Simulation summary

DFT (PBEsol) gives FeSc2S4 (Fd-3m) a calculated band-gap energy of 0.00 eV. DFT (PBEsol) gives Ba2RuTaO6 (Fm-3m) a mean density of states in a window of roughly ±0.4 eV centred on EF of 0.316 states/eV per atom, a spin polarization around the Fermi energy of -51.98 % and a largest atomic spin magnetic moment of 0.705 μ_B. DFT (PBEsol) predicts that S_{N} (site 5 of 8) in GeSi2N4 (Pm) (12.5% S) has a calculated largest gap near EF of 2.228 eV and a calculated E_LUMO − E_HOMO of 0.000 eV. DFT-LDA predicts that a (010) film of CoFe (about 10 Å thick ({110} on the underlying cubic axes), with Mn for the outermost Fe) has a mean density of states in a window of roughly ±0.2 eV centred on EF of 1.190 states/eV per atom, a spin polarization around the Fermi energy of -40.14 % and a largest atomic spin magnetic moment of 3.083 μ_B. HSE06@PBE gives a sheet of InGaSeTe (Cm) (1 layer) a calculated minimum direct energy gap of 2.171 eV. DFT (PBE) predicts that CoNi4Al5 (P4/m) has a magnetic moment per atom of 0.03 Bohr magnetons per atom. TASK predicts that Fe substituting for Ga (site 1 of 4) in InGa4AlP6 (P3m1) (1 in 12) has a total spin magnetic moment of the cell of 5 μ_B and a largest atomic spin magnetic moment of 3.662 μ_B. DFT-LDA gives the (110) facet of ordered Sc0.6In0.4N (I4/mmm) (6.8 Å film) (remark: doubtful: it includes the strain energy of another functional's geometry) a γ_surf of 1.27 J/m^2. DFT (r2SCAN) gives a neutral H interstitial in In6Al (C2/m) (35-atom cell, Al-rich) (remark: doubtful: it includes the strain energy of another functional's geometry) a formation energy of 0.90 eV. hybrid DFT (HSE06) predicts that ordered Mg0.5Zn0.5O (P4/mmm) has a calculated minimum direct energy gap of 4.682 eV. Experimentally, Mg0.5Zn0.5O (alloy, P63mc) has a band gap of 4.5 eV (film). DFT (r2SCAN) predicts that spinel MgIn2S4 has an orientationally averaged electronic relative permittivity εr,∞ of 5.644. DFT (PBE) gives the (110) facet of gamma-CuBr (8.1 Å film) an average nearest-neighbour interatomic distance of 2.356 angstrom, a slab thickness between the outermost nuclei of 6.776 angstrom and a shortest interatomic distance of 2.333 angstrom. rev-vdW-DF2 gives S_{Br} in InBr (Cmcm) (1 in 12) an energy of substitution of 1.36 eV. PBE0@PBE predicts that the (001) facet of rock-salt ZnO (Fm-3m) (8.5 Å film) has an E_vac − E_CBM of 3.64 eV. When ZnO (P63mc) is measured, the electron affinity is 4.35 eV (approximate). DFT (PBE) predicts that the (100) facet of Ga3PAs2 (Imm2) (8.0 Å film) has an IP of 5.09 eV. SCAN predicts that the (110) facet of rock-salt SnSe (Fm-3m) (10.5 Å film) has a vacuum work function of 4.14 eV. In experiments on SnSe (Pnma), the work function is 3.9 eV. DFT (r2SCAN) gives the (11-20) facet of CaAgAs (P63/mmc) (11.1 Å film) an average nearest-neighbour interatomic distance of 2.715 angstrom, a slab thickness between the outermost nuclei of 9.263 angstrom and a shortest interatomic distance of 2.526 angstrom. PBEsol+D3 gives ordered GaP0.5As0.5 (P-4m2) (remark: doubtful: it includes the strain energy of another functional's geometry) a ΔHf of -0.36 eV/atom. rev-vdW-DF2 predicts that Lu_{La} in La2Mg17 (R-3m) (1 in 4) has a mean density of states in a window of roughly ±0.4 eV centred on EF of 0.397 states/eV per atom. PET-OMAD-S (machine-learned potential) gives ordered Sn0.2Si0.3Ge0.5 (Imm2) a Hill shear modulus of 33.43 GPa, a Young's modulus (Voigt–Reuss–Hill average) of 85.26 GPa, a ν (Hill average) of 0.275 and an empirically predicted hardness HV of 5.048 GPa. DFT (r2SCAN) gives the (100) facet of SnPb2Se2Te (Immm) (6.5 Å film) (remark: doubtful) a vacuum work function of 4.18 eV. DFT (PBEsol) predicts that the (001) facet of Ti2NbCN2 (Immm) (4.6 Å film) has an average nearest-neighbour interatomic distance of 2.087 angstrom, a slab thickness between the outermost nuclei of 3.009 angstrom and a shortest interatomic distance of 2.039 angstrom. MACE-MPA-0 (machine-learned potential) predicts that GaAlO3 (R3c) has a bulk modulus of 219 GPa. PBE+D3 predicts that an ultrathin sheet of CdCl2 (R-3m) (2 layers) has a calculated minimum direct energy gap of 3.739 eV. In experiments on bulk CdCl2 (R-3m), the band gap is 6.4 eV (single crystal, near-normal-incidence reflectance).